First-principles data

HSE gives YO(OH) in Pmn2₁ a ΔEf of -2.73 eV/atom.
r2SCAN+rVV10 fit to orders gives Tl₃MnBr₅ in C2/c (transition: Néel) a Weiss constant from a fit to ordered spin states of -40 K, a width of the magnon spectrum from mapping the energies of magnetic orders onto a spin model of 3 meV and a spin-wave velocity vsw from exchange constants fitted to different magnetic orders of 1.8 km/s.
r2SCAN+rVV10 gives Gd₄SbSe₃ in I4/mmm an average binding energy Eb of F in the voids of the host lattice of 4.96 eV/atom, a volume expansion upon F insertion of 9.1 %, an energy above competing phases after full F insertion of 152 meV per atom, a mean fluorine binding energy in the F-filled host of 4.96 eV and an absolute value of the volume change per inserted fluorine atom of 4.7 Å^3.
When Cr2O3 (R-3c) is measured, the formation enthalpy is -1139.7 kJ/mol (298 K). r2SCAN+U gives Cr₂O₃ in C2/m a ΔEf of -2.29 eV/atom.
r2SCAN+rVV10 gives ordered Rb₀.₇₅Li₀.₂₅BeAs in P2₁/m a ρ_calc of 3.31 g/cm3, an energy relative to competing phases of 62 meV per atom and a cohesive energy Ec of 3.16 eV/atom.
LAK gives ordered Rb₀.₅Na₂.₅P in Immm a magnetic moment per atom of 0.00 μ_B/atom.
Experiment gives TlAg3S2 (phase not stated) a formation enthalpy of -118 kJ/mol (298 K, EMF). GGA-PBE gives TlAg₃S₂ in C2/m a ΔEf of -0.13 eV/atom.
r²SCAN gives YAuPb in Pnma (spin-restricted) a computed E_gap of 0.00 eV.
r²SCAN gives hexagonal FeInO₃ a ρ_calc of 6.19 g/cm3, an energy relative to competing phases of 13 meV per atom and a cohesive energy Ec of 4.87 eV/atom.
r2SCAN+D4 gives NO₃ in Cmme a magnetic moment per atom of 0.00 μ_B/atom.
Experiment gives Rb2Bi2(SeO3)3F2 (Cm) a volume of 16.72 Å³/atom (293 K, diffraction). r2SCAN+rVV10 gives Rb₂Bi₂(SeO₃)₃F₂ in Cm a mean atomic volume of 16.4 Å^3/atom.
r²SCAN gives YNi₄Be₄ in I4/mmm a ΔEf of -0.36 eV/atom.
r2SCANh gives Sr₄Sn₃VO₁₂ in P2₁ a ΔEf of -2.61 eV/atom.
GGA-PBE gives Sc₃Co in Cmcm a ΔEf of -0.21 eV/atom.
r²SCAN predicts that MnHF in Pmn21 has a highest magnetic moment on any atom of 3.84 μB, a magnetic polarization J of 0.00 T and an energy change from FM to the most stable non-FM ordering of -119 meV per magnetic atom.
r²SCAN gives LiScW₂O₈ in P2 a mean atomic volume of 11.3 Å^3/atom.
r2SCAN+rVV10 predicts that RbMgPO₄ in R3̄ has a compression modulus of 68 GPa.
r²SCAN gives Na₂CdSnTe₄ in I4̄2m a magnetic moment per atom of 0.00 μ_B/atom.
r2SCAN+rVV10 predicts that NaOH in P2₁3 has a magnetic moment per atom of 0.00 μ_B/atom.
r2SCAN+rVV10 predicts that Rb₂K₂O(O₂) in C2/m has a mean atomic volume of 21.8 Å^3/atom.
PBE, unrelaxed predicts that CrVBr₄ in C2/c has a mean altermagnetic band splitting calculated with PBE of 0.027 eV, a maximal altermagnetic spin-splitting energy at the GGA-PBE level of 0.13 eV and a maximum local magnetic moment (PBE) of 3.48 μB.
r²SCAN gives CrRu₃Si₃Te in R3 an elastic shear modulus of 54 GPa and a Young's modulus of elasticity of 138 GPa.
As measured, N4S4O3 (P21/c) has a volume of 16.30 Å³/atom (diffraction). r2SCAN+D4 predicts that N₄S₄O₃ in Fmm2 has a mean atomic volume of 16.9 Å^3/atom.
HSE predicts that NaBrF₂ in C2/m has a computed E_gap of 3.57 eV.